First-principles data

Within PET-OMat-S (machine-learned potential), ordered InSb$_{0.5}$As$_{0.5}$ [Cm, no. 8] is found to have a cell volume per atom of 33 Å3/atom. NaAgCdSeS [P3m1] (2 + 2 superlattice) was studied in PET-OMAD-S (machine-learned potential), where its cell volume per atom equals 22 Å3/atom. Within DFT (r2SCAN), Ir4 Si1 Sn1 Zr2 [C2/m, no. 12] (m/n superlattice, m = 2, n = 2) is found to have a cell volume per atom of 17 Å3/atom. Within revTPSS, Pd1 Ta1 V1 [P4mm, no. 99] (m/n superlattice, m = 1, n = 1) is found to have a cell volume per atom of 15 Å3/atom. HfZrNi4Si4 [Cmmm] (1 + 1 superlattice) was studied in optPBE-vdW, where its cell volume per atom equals 14 Å3/atom. chalcopyrite copper gallium diselenide [I$\bar{4}$2d, no. 122] was studied in PET-OMAD-S (machine-learned potential), where its cell volume per atom equals 21 Å3/atom. Measurements on it find a volume of 21.76 Å³/atom (293 K, diffraction). Within DFT-LDA, O2 Pb1 Sn1 [Pbcm, no. 57] (m/n superlattice, m = 2, n = 2) is found to have a cell volume per atom of 18 Å3/atom. Within HISS, WB2 [R-3m] is found to have a cell volume per atom of 9 Å3/atom. In the lab, WB2 (P6/mmm) shows a volume of 8.03 Å³/atom (diffraction). Within PET-OMat-S+D3(BJ) (machine-learned potential), Fe4Ti2SiGe [P4/nmm] (2 + 2 superlattice) is found to have a cell volume per atom of 11 Å3/atom. Within DFT (PBEsol), Ga1 Nb1 Zr1 [P4/nmm, no. 129] is found to have a cell volume per atom of 18 Å3/atom. Within SevenNet-0 (machine-learned potential), LiCoIrSi [P3m1] (3 + 3 superlattice) is found to have a cell volume per atom of 12 Å3/atom. Ag1 Se1 Tl1 [P4/nmm, no. 129] was studied in rev-vdW-DF2, where its cell volume per atom equals 25 Å3/atom. In the lab, Ag1 Se1 Tl1 (Pnma) shows a volume of 25.11 Å³/atom (diffraction). Within DFT (r2SCAN), Al3 Cu1 Pt1 Ru1 [Cmmm, no. 65] (m/n superlattice, m = 1, n = 1) is found to have a cell volume per atom of 13 Å3/atom. Within DFT (r2SCAN), Pd1 Pt1 Si1 [P4/nmm, no. 129] (m/n superlattice, m = 1, n = 1) is found to have a cell volume per atom of 15 Å3/atom. Within DFT (PBEsol), Au2 Cd2 Sc1 Y1 [P4/mmm, no. 123] (m/n superlattice, m = 3, n = 3) is found to have a cell volume per atom of 20 Å3/atom. C1 Zn2 [Fm$\bar{3}$m, no. 225] was studied in DFT-LDA, where its cell volume per atom equals 11 Å3/atom. Within DFT (r2SCAN), ordered WSi$_{0.5}$Ge$_{1.5}$ [Amm2, no. 38] is found to have a cell volume per atom of 15 Å3/atom. Within DFT (PBEsol), Au1 Ge2 La2 Zn1 [P$\bar{6}$m2, no. 187] is found to have a cell volume per atom of 23 Å3/atom. Within DFT (PBEsol), La1 P2 Zr1 [R$\bar{3}$m, no. 166] is found to have a cell volume per atom of 22 Å3/atom. Within DFT (r2SCAN), Al2 Au2 Hf1 Ni2 Zr1 [P3m1, no. 156] (m/n superlattice, m = 3, n = 3) is found to have a cell volume per atom of 16 Å3/atom. Within DFT-LDA, TiCo2Pt [P4/mmm] (remark: doubtful) is found to have a cell volume per atom of 12 Å3/atom. Within DFT (r2SCAN), Ge1 Ir2 Si1 Ti2 [Pmn2$_1$, no. 31] is found to have a cell volume per atom of 15 Å3/atom. Within DFT (PBEsol), MgNb2C [R-3m] is found to have a cell volume per atom of 16 Å3/atom. As2 Ni2 Yb1 [I4/mmm, no. 139] was studied in PET-OMat-S (machine-learned potential), where its cell volume per atom equals 16 Å3/atom.